At the r2SCAN+rVV10 level, spinel Lu₂MgSe₄ shows a highest lattice vibrational frequency of 295 cm⁻¹, a highest zone-centre LO frequency of 295 cm⁻¹, a ⟨ωph⟩ of 145 cm⁻¹, a Debye temperature from the mean phonon frequency of 278 K, a maximum phonon gap of 38 cm⁻¹ and an energy of zero-point lattice vibrations of 26.9 meV per atom. According to DFT-r2SCAN, PuB6 [Pm-3m] has a highest lattice vibrational frequency of 1312 cm⁻¹, a ⟨ωph⟩ of 610 cm⁻¹, a Debye temperature from the mean phonon frequency of 1170 K, a maximum phonon gap of 186 cm⁻¹, an energy of zero-point lattice vibrations of 113.4 meV per atom and a heat capacity per unit mass at constant volume and 298 K of 0.304 J/g·K. At the DFT-r2SCAN level, YPd2Ge2 [I4/mmm] shows a highest lattice vibrational frequency of 272 cm⁻¹, a ⟨ωph⟩ of 139 cm⁻¹, a Debye temperature from the mean phonon frequency of 267 K, a maximum phonon gap of 34 cm⁻¹, an energy of zero-point lattice vibrations of 25.9 meV per atom and a heat capacity per unit mass at constant volume and 298 K of 0.267 J/g·K. According to DFT-r2SCAN, CsCuC₂ [#131] has a highest lattice vibrational frequency of 1982 cm⁻¹, a ⟨ωph⟩ of 366 cm⁻¹, a Debye temperature from the mean phonon frequency of 701 K, a maximum phonon gap of 1299 cm⁻¹, an energy of zero-point lattice vibrations of 68.0 meV per atom and a heat capacity per unit mass at constant volume and 298 K of 0.362 J/g·K. According to r2SCAN+U+rVV10, Ge₂WF₈ [#2] has a highest lattice vibrational frequency of 645 cm⁻¹, a highest zone-centre LO frequency of 640 cm⁻¹, a ⟨ωph⟩ of 253 cm⁻¹, a Debye temperature from the mean phonon frequency of 485 K, a maximum phonon gap of 53 cm⁻¹ and an energy of zero-point lattice vibrations of 47.0 meV per atom. At the DFT-r2SCAN level, SrSn₄ [#63] shows a highest lattice vibrational frequency of 154 cm⁻¹, a ⟨ωph⟩ of 83 cm⁻¹, a Debye temperature from the mean phonon frequency of 159 K, a maximum phonon gap of 13 cm⁻¹, an energy of zero-point lattice vibrations of 15.4 meV per atom and a heat capacity per unit mass at constant volume and 298 K of 0.218 J/g·K. Experimentally, it has a Debye temperature of 170 K (roughly, from the low-temperature heat capacity, on a single crystal). According to r2SCAN+rVV10, Ga₂TeSe₂ [#109] has a highest lattice vibrational frequency of 295 cm⁻¹, a highest zone-centre LO frequency of 295 cm⁻¹, a ⟨ωph⟩ of 151 cm⁻¹, a Debye temperature from the mean phonon frequency of 289 K, a maximum phonon gap of 9 cm⁻¹ and an energy of zero-point lattice vibrations of 28.0 meV per atom. At the r2SCAN+rVV10 level, LiAsF₆·3H₂O [#186] shows a highest lattice vibrational frequency of 3810 cm⁻¹, a highest zone-centre LO frequency of 3810 cm⁻¹, a ⟨ωph⟩ of 821 cm⁻¹, a Debye temperature from the mean phonon frequency of 1574 K, a maximum phonon gap of 2043 cm⁻¹ and an energy of zero-point lattice vibrations of 152.6 meV per atom. According to DFT-r2SCAN, Rh₂S₃ [#167] has a highest lattice vibrational frequency of 425 cm⁻¹, a ⟨ωph⟩ of 274 cm⁻¹, a Debye temperature from the mean phonon frequency of 525 K, a maximum phonon gap of 52 cm⁻¹, an energy of zero-point lattice vibrations of 50.9 meV per atom and a heat capacity per unit mass at constant volume and 298 K of 0.353 J/g·K. At the r2SCAN+U level, CaMoF₆ [#148] shows a highest lattice vibrational frequency of 667 cm⁻¹, a highest zone-centre LO frequency of 667 cm⁻¹, a ⟨ωph⟩ of 253 cm⁻¹, a Debye temperature from the mean phonon frequency of 486 K, a maximum phonon gap of 39 cm⁻¹ and an energy of zero-point lattice vibrations of 47.1 meV per atom. According to DFT-r2SCAN, La₂YSbO₇ [#74] has a highest lattice vibrational frequency of 743 cm⁻¹, a ⟨ωph⟩ of 317 cm⁻¹, a Debye temperature from the mean phonon frequency of 608 K, a maximum phonon gap of 0 cm⁻¹, an energy of zero-point lattice vibrations of 59.0 meV per atom and a heat capacity per unit mass at constant volume and 298 K of 0.367 J/g·K. According to r2SCAN+U, MnAsO₄·H₂O [#15] has a highest lattice vibrational frequency of 3338 cm⁻¹, a highest zone-centre LO frequency of 3335 cm⁻¹, a ⟨ωph⟩ of 698 cm⁻¹, a Debye temperature from the mean phonon frequency of 1339 K, a maximum phonon gap of 1628 cm⁻¹ and an energy of zero-point lattice vibrations of 129.8 meV per atom. According to r2SCAN+rVV10, K₄CdCl₆ [#167] has a highest lattice vibrational frequency of 234 cm⁻¹, a ⟨ωph⟩ of 127 cm⁻¹, a Debye temperature from the mean phonon frequency of 244 K, a maximum phonon gap of 0 cm⁻¹, an energy of zero-point lattice vibrations of 23.6 meV per atom and a heat capacity per unit mass at constant volume and 298 K of 0.550 J/g·K. At the r2SCAN+rVV10 level, C₄H₂O₃ [#19] shows a highest lattice vibrational frequency of 3279 cm⁻¹, a ⟨ωph⟩ of 922 cm⁻¹, a Debye temperature from the mean phonon frequency of 1769 K, a maximum phonon gap of 1377 cm⁻¹, an energy of zero-point lattice vibrations of 171.5 meV per atom and a heat capacity per unit mass at constant volume and 298 K of 1.03 J/g·K. At the r2SCAN+U level, Ba₂Fe₂O₅ [#74] shows a highest lattice vibrational frequency of 810 cm⁻¹, a highest zone-centre LO frequency of 808 cm⁻¹, a ⟨ωph⟩ of 278 cm⁻¹, a Debye temperature from the mean phonon frequency of 534 K, a maximum phonon gap of 63 cm⁻¹ and an energy of zero-point lattice vibrations of 51.7 meV per atom. According to r2SCAN+rVV10, ThNI [#129] has a highest lattice vibrational frequency of 662 cm⁻¹, a highest zone-centre LO frequency of 619 cm⁻¹, a ⟨ωph⟩ of 225 cm⁻¹, a Debye temperature from the mean phonon frequency of 431 K, a maximum phonon gap of 147 cm⁻¹ and an energy of zero-point lattice vibrations of 41.8 meV per atom. At the r2SCAN+rVV10 level, rock-salt RbCl [#225] shows a highest lattice vibrational frequency of 179 cm⁻¹, a highest zone-centre LO frequency of 179 cm⁻¹, a ⟨ωph⟩ of 97 cm⁻¹, a Debye temperature from the mean phonon frequency of 187 K, a maximum phonon gap of 12 cm⁻¹ and an energy of zero-point lattice vibrations of 18.1 meV per atom. Measurements on RbCl (Fm-3m) find a zone-centre LO phonon of 173 cm⁻¹ (infrared reflectivity oscillator fit) and a Debye temperature of 161.5 K (rock salt, from elastic constants). According to r2SCAN+rVV10, Ba₂SrSb₂ [#164] has a highest lattice vibrational frequency of 145 cm⁻¹, a highest zone-centre LO frequency of 145 cm⁻¹, a ⟨ωph⟩ of 84 cm⁻¹, a Debye temperature from the mean phonon frequency of 160 K, a maximum phonon gap of 0 cm⁻¹ and an energy of zero-point lattice vibrations of 15.5 meV per atom. According to DFT-r2SCAN, YS₂ [#14] has a highest lattice vibrational frequency of 399 cm⁻¹, a ⟨ωph⟩ of 206 cm⁻¹, a Debye temperature from the mean phonon frequency of 395 K, a maximum phonon gap of 55 cm⁻¹, an energy of zero-point lattice vibrations of 38.3 meV per atom and a heat capacity per unit mass at constant volume and 298 K of 0.446 J/g·K. According to DFT-r2SCAN, CuAlSe₂ [#160] (remark: may be too low, without LO-TO splitting) has a highest lattice vibrational frequency of 444 cm⁻¹. According to DFT-r2SCAN, Ba2CaWO6 [C2/m] has a highest lattice vibrational frequency of 830 cm⁻¹, a ⟨ωph⟩ of 295 cm⁻¹, a Debye temperature from the mean phonon frequency of 567 K, a maximum phonon gap of 108 cm⁻¹, an energy of zero-point lattice vibrations of 54.9 meV per atom and a heat capacity per unit mass at constant volume and 298 K of 0.342 J/g·K. At the DFT-r2SCAN level, AgScCr2O8·2H2O [P-1] shows a highest lattice vibrational frequency of 3527 cm⁻¹, a highest zone-centre LO frequency of 3527 cm⁻¹, a ⟨ωph⟩ of 658 cm⁻¹, a Debye temperature from the mean phonon frequency of 1263 K, a maximum phonon gap of 1842 cm⁻¹ and an energy of zero-point lattice vibrations of 122.4 meV per atom. At the DFT-r2SCAN level, ordered Cs₀.₅Li₀.₅NH₂SO₃ [#2] shows a highest lattice vibrational frequency of 3488 cm⁻¹, a highest zone-centre LO frequency of 3483 cm⁻¹, a ⟨ωph⟩ of 801 cm⁻¹, a Debye temperature from the mean phonon frequency of 1536 K, a maximum phonon gap of 1687 cm⁻¹ and an energy of zero-point lattice vibrations of 148.9 meV per atom. At the DFT-r2SCAN level, ZrTa2N [P4/nmm] shows a highest lattice vibrational frequency of 560 cm⁻¹, a ⟨ωph⟩ of 233 cm⁻¹, a Debye temperature from the mean phonon frequency of 446 K, a maximum phonon gap of 206 cm⁻¹, an energy of zero-point lattice vibrations of 43.3 meV per atom and a heat capacity per unit mass at constant volume and 298 K of 0.187 J/g·K. At the DFT-r2SCAN level, Li₆TeO₆ [#148] shows a highest lattice vibrational frequency of 768 cm⁻¹, a highest zone-centre LO frequency of 768 cm⁻¹, a ⟨ωph⟩ of 410 cm⁻¹, a Debye temperature from the mean phonon frequency of 786 K, a maximum phonon gap of 0 cm⁻¹ and an energy of zero-point lattice vibrations of 76.2 meV per atom. At the DFT-r2SCAN level, Cs₂NaGaF₆ [#166] shows a highest lattice vibrational frequency of 521 cm⁻¹, a ⟨ωph⟩ of 221 cm⁻¹, a Debye temperature from the mean phonon frequency of 424 K, a maximum phonon gap of 61 cm⁻¹, an energy of zero-point lattice vibrations of 41.1 meV per atom and a heat capacity per unit mass at constant volume and 298 K of 0.469 J/g·K. At the DFT-r2SCAN level, γ-BiB3O6 [P21/c] shows a highest lattice vibrational frequency of 1275 cm⁻¹, a highest zone-centre LO frequency of 1275 cm⁻¹, a ⟨ωph⟩ of 607 cm⁻¹, a Debye temperature from the mean phonon frequency of 1164 K, a maximum phonon gap of 0 cm⁻¹ and an energy of zero-point lattice vibrations of 112.8 meV per atom. According to r2SCAN+rVV10, hexagonal ZnIn2S4 [P-3m1] has a highest lattice vibrational frequency of 397 cm⁻¹, a ⟨ωph⟩ of 193 cm⁻¹, a Debye temperature from the mean phonon frequency of 370 K, a maximum phonon gap of 0 cm⁻¹, an energy of zero-point lattice vibrations of 35.9 meV per atom and a heat capacity per unit mass at constant volume and 298 K of 0.377 J/g·K. According to DFT-r2SCAN, Ca₂B₂O₅ [#19] has a highest lattice vibrational frequency of 1481 cm⁻¹, a highest zone-centre LO frequency of 1481 cm⁻¹, a ⟨ωph⟩ of 524 cm⁻¹, a Debye temperature from the mean phonon frequency of 1005 K, a maximum phonon gap of 176 cm⁻¹ and an energy of zero-point lattice vibrations of 97.5 meV per atom. At the r2SCAN+rVV10 level, YPSe₃S [#2] shows a highest lattice vibrational frequency of 533 cm⁻¹, a highest zone-centre LO frequency of 530 cm⁻¹, a ⟨ωph⟩ of 197 cm⁻¹, a Debye temperature from the mean phonon frequency of 378 K, a maximum phonon gap of 138 cm⁻¹ and an energy of zero-point lattice vibrations of 36.6 meV per atom. At the DFT-r2SCAN level, chalcopyrite MgSiAs₂ shows a highest lattice vibrational frequency of 426 cm⁻¹, a highest zone-centre LO frequency of 415 cm⁻¹, a ⟨ωph⟩ of 229 cm⁻¹, a Debye temperature from the mean phonon frequency of 438 K, a maximum phonon gap of 56 cm⁻¹ and an energy of zero-point lattice vibrations of 42.5 meV per atom. At the r2SCAN+U level, CuMn2F9 [P-3m1] (remark: has imaginary modes; may be too low, without LO-TO splitting) shows a highest lattice vibrational frequency of 593 cm⁻¹.